Simulation summary

## NbTaSrBaO6 (F-43m)
DFT (PBEsol) results
ν_VRH: 0.296
aggregate compressional wave velocity VP: 6.475 km/s
speed of sound (shear waves, polycrystal): 3.488 km/s
ΘD (elastic): 489.8 K

## CuSrSF (P4/nmm), -2.4% uniaxial strain along [001]
HSE06 hybrid DFT results
unit-cell parameter a: 3.989 angstrom
c: 8.480 angstrom
mass per unit volume: 4.978 g/cm^3
mean nearest-neighbour distance: 2.440 angstrom
minimum distance from Cu to its nearest neighbors: 2.422 angstrom
longest Cu–X distance (X = first-shell neighbor): 2.422 angstrom
measured: unstrained CuSrSF (P4/nmm): a = 3.956, c = 8.659 Å (diffraction)

## lead cadmium telluride Pb4CdTe5 (I4/mmm), -2% biaxial strain in the (001) plane
DFT (PBEsol) results
calculated minimum direct band gap: 0.760 eV

## FeBaS2O8 (P-3m1), +1.5% uniaxial strain along [0001]
r2SCAN0 results
calculated bandgap energy: 5.2 eV

## C2I4O2Pt2 (C2/c), -2.25% biaxial strain in the (001) plane, other dimensions held
HSE06+D3(BJ) results
remark: doubtful
harmonic mean of the directional hole effective masses: 1.871 m0

## ZrW3S7Te (P3m1)
HSE06+D3(BJ) results
electronic DOS in a window of about ±0.4 eV centered on the Fermi energy: 0.106 states/eV per atom

## MnNi7 (P4/mmm)
PBEsol+DMFT results
largest local d moment surviving at long times in the paramagnet: 3.529 Bohr magnetons
largest instantaneous d-shell moment m_inst: 3.689 Bohr magnetons

## PdPt2Al intermetallic (P4/mmm)
OFR2 results
volume: 14 Å³/atom

## antiperovskite SnCa3O
r2SCAN+D3(BJ) results
volume: 22 Å³/atom
measured: volume 22.59 Å³/atom (diffraction)

## osmium cobalt germanide Os2CoGe (F-43m)
DFT-LDA results
total magnetic moment per atom: 0.4 μB per atom

## V7Ni intermetallic (Im-3m)
PET-OMat-S (machine-learned potential) results
heat of formation: -0.1 eV atom⁻¹

## WAl8 intermetallic (I4/mmm)
r2SCAN meta-GGA results
volume: 16 Å³/atom